{"compound": "Cu2V2Se3S3", "space_group": "Pm", "method": "PBEsol", "energy of formation [eV per atom]": -0.52}
{"compound": "cubic Pd7Cu", "space_group": "Fm-3m, No. 225", "method": "r2SCAN", "Poisson's ratio (Hill average)": 0.380, "longitudinal speed of sound in a polycrystal [km/s]": 4.616, "transverse speed of sound in a polycrystal [km/s]": 2.028, "elastic Debye temperature [K]": 278.9}
{"compound": "cubic LuNiZn4", "space_group": "F-43m, No. 216", "method": "HSE06", "density of states within about 0.2 eV of the Fermi level [states/eV per atom]": 0.502}
{"compound": "monoclinic ZrS3", "space_group": "P2_1/m, No. 11", "system": "-0.75% strain applied along the [001] axis", "method": "SCAN0", "theoretical band gap [eV]": 2.94, "measured": "unstrained ZrS3 (ZrSe3 type, P21/m): optical gap = 2.08 eV (single crystal, indirect exciton gap, E perpendicular to b, optical absorption)"}
{"compound": "monoclinic In3Ga2AlP6", "space_group": "Pm, No. 6", "system": "applied [010]–[100] shear of +2.25%", "method": "HSE06@PBE", "theoretical band gap [eV]": 1.86}
{"compound": "chalcopyrite CuGaS2", "system": "(110)-plane biaxial strain: -3.6%", "method": "PET-OMAD-S (machine-learned potential)", "energy relative to the unstrained cell [meV/atom]": 22.80, "mean in-plane stress, positive in tension [GPa]": -5.630}
{"compound": "C6H6N2OS2", "space_group": "P21", "system": "at 0.5 GPa", "method": "DD-PBE0", "theoretical smallest direct gap [eV]": 3.722}
{"compound": "monoclinic TiMoNiAl5", "space_group": "P2, No. 3", "method": "MS-PBEl", "density of states within about 0.2 eV of the Fermi level [states/eV per atom]": 0.607}
{"compound": "triclinic C8H12Cl4N4O2V2", "space_group": "P-1, No. 2", "system": "external pressure of 2 GPa", "method": "r2SCAN+D3(BJ)", "volume [Å³ per atom]": 11.3, "measured": "C8H12Cl4N4O2V2 (P-1) at ambient pressure: volume = 13.76 Å³/atom (120 K, diffraction)"}
{"compound": "MnGe2", "space_group": "C2/m", "method": "HSE06", "theoretical band gap [eV]": 0.00}
{"compound": "AuInSe2", "space_group": "R-3m", "method": "HISS", "volume [Å³ per atom]": 22.0}
{"compound": "hexagonal SrAuBi", "space_group": "P-6m2, No. 187", "method": "r2SCAN", "lattice constant a [Å]": 4.810, "lattice constant c [Å]": 4.591, "density [g/cm³]": 8.910, "mean distance to the nearest neighbour [Å]": 3.052, "shortest distance from Au to another atom [Å]": 2.777}
{"compound": "monoclinic Au2CuSn4", "space_group": "C2/m, No. 12", "system": "(010)-plane biaxial strain: +4.5%", "method": "PBEsol", "remark": "doubtful", "energy relative to the unstrained cell [meV/atom]": 22.29}
{"compound": "Ge3Si3C2", "space_group": "Pmm2", "system": "-1.2% uniaxial strain along [001]", "method": "WC", "density of states within about 0.2 eV of the Fermi level [states/eV per atom]": 0.038}
{"compound": "tetragonal InTaNi2", "space_group": "P4/mmm, No. 123", "method": "AM05", "lowest optical phonon at the zone centre (negative if imaginary) [cm⁻¹]": 96.36}
{"compound": "tetragonal Mn2CuGe", "space_group": "P4/mmm, No. 123", "system": "spin spiral, turn angle 90°", "method": "PBEsol", "mean distance to the nearest neighbour [Å]": 2.571}